Crystal, Space group, System, Theory, Remark, Result, measured
TiNbC, Pmmn, -, SCAN+rVV10, doubtful: it includes the strain energy of another functional's geometry, ΔEf -0.6 eV/atom, -
ordered AgBiS₁.₅Se₀.₅, C2, -, r2SCAN, without LO-TO splitting, highest Γ-point phonon frequency 269 1/cm, -
HfCrPt4, Pmmm, on the lattice of HfMoPt4, r2SCAN, -, calculated electronic band gap 0.0 eV, -
L12 PtFe₃, Pm3̄m, biaxially strained by -1.5% in the (111) plane, MEAM (force field), -, volume 12 Å³ per atom, unstrained PtFe3 (Pm-3m): volume 14.49 Å³/atom (diffraction)
CuAuSrGe₂, I4̄m2, biaxially strained by +2.25% in the (001) plane, r2SCAN, -, electronic DOS in a window of about ±0.2 eV centered on the Fermi energy 0.310 states/eV per atom; energy difference ΔE with respect to the unstrained lattice 7.871 meV per atom; mean biaxial stress (tension positive) 2.732 GPa, -
ordered Si₁.₅Sn₀.₂₅Ge₀.₂₅C, Cm, -, optB88-vdW, -, electronic DOS in a window of about ±0.4 eV centered on the Fermi energy 0.116 states/eV per atom, -
LuClI2, P21/m, -, r²SCAN+rVV10, doubtful: it includes the strain energy of another functional's geometry, ΔEf -2.0 eV/atom, -
CsSbBr₆, R3̄, -, PBEsol, -, calculated electronic band gap 1.0 eV, -
AlZnLu, Imma, -, LDA, -, volume 17 Å³ per atom, -
GaNbO4, P21212, -, PBEsol, -, calculated electronic band gap 2.2 eV, -
Sr2PtO4, Imma, -, PBEsol, without LO-TO splitting, highest Γ-point phonon frequency 611 1/cm, -
CaScPt2Ga2, P-3m1, -, PET-MAD-S 1.6 (machine-learned potential), without LO-TO splitting, highest Γ-point phonon frequency 230 1/cm, -
ordered Si₀.₅Ge₁.₅N₂O, P1, -, r²SCAN+D3(BJ)-ATM, -, static dielectric constant κ 7, -
NbBi₂KO₆, C2/m, -, PBEsol, -, volume 15 Å³ per atom, -
SnSi₅, I4̄m2, +3% uniaxial strain parallel to [001], PET-OMAD-S (machine-learned potential), -, volume 22 Å³ per atom, -
Bi2O2Se, I4/mmm, at 2.5 GPa, PBEsol, without LO-TO splitting, highest Γ-point phonon frequency 447 1/cm, -
Rb3CuI2, Immm, on the lattice of Rb3AuI2, HSE03, -, lowest zone-centre optic mode frequency (negative when imaginary) 36.39 1/cm, -
InNiPt₂, P4/mmm, -, PBEsol, -, electronic DOS in a window of about ±0.2 eV centered on the Fermi energy 0.791 states/eV per atom; average Fermi velocity 3.242 10⁵ m/s; near-EF spin polarization -33.14 %; G_VRH 78.09 GPa; VRH Young's modulus 208.4 GPa; c11 280.4 GPa, -
NiAgP, P6̄m2, -, SevenNet-0 (machine-learned potential), doubtful: it relaxed to a cell whose proportions differ from the given one's by over 8%, volume 15 Å³ per atom, -
β-GaN, -, biaxially strained by +2% in the (110) plane, LAK, -, volume 12 Å³ per atom, unstrained GaN (P63mc): volume 11.52 Å³/atom (diffraction)
Ga₄In₂PAs₅, Pmm2, -3.6% uniaxial strain parallel to [001], PBEsol, -, energy difference ΔE with respect to the unstrained lattice 6.438 meV per atom; uniaxial stress (tension positive) -2.290 GPa, -
IrCdAgH₆, F4̄3m, -, N12, -, electron band mass 0.60 mₑ, -
Al₂CuNiPt₂Ti₂, P4̄m2, -, HSEsol, -, c33 220.4 GPa; c44 25.65 GPa; Poisson's ratio (Hill) 0.429; longitudinal acoustic velocity (polycrystalline average) 4.862 km/s; polycrystalline transverse sound velocity 1.709 km/s; θD from the mean sound velocity 241.4 K, -
In₃AgSb₂Te₂, P4̄m2, biaxially strained by +2% in the (001) plane, PBEsol, -, lowest zone-centre optic mode frequency (negative when imaginary) 29.04 1/cm, -
AuNb, Pmma, -, SevenNet-0 (machine-learned potential), -, ΔEf -0.1 eV/atom, -
Al₃AgTi, P3m1, -, HSE06, without LO-TO splitting, highest Γ-point phonon frequency 340 1/cm, -
Pb₂CGe, P6₃mc, -, LDA, -, electronic DOS in a window of about ±0.2 eV centered on the Fermi energy 0.234 states/eV per atom, -
Sn₂Ag, I4/mcm, -, PET-OMat-S (machine-learned potential), -, volume 24 Å³ per atom, -
HfTl₂Br₂I₄, C2/m, -, PBEsol0, -, "calculated direct gap Eg,dir 3.626 eV", -
CdLiPSe₄, I4̄, -, PBEsol, -, static dielectric constant κ 10, -
ZrMgNa₂S₄, P2/m, at the lattice parameters of Na₂MgZrSe₄, HSE06, -, "calculated direct gap Eg,dir 2.286 eV", -
InAg₂Y₃, P4/mmm, -, r2SCAN, -, out-of-plane (c-axis) ρλ product 18.56 10⁻¹⁶ Ω m², -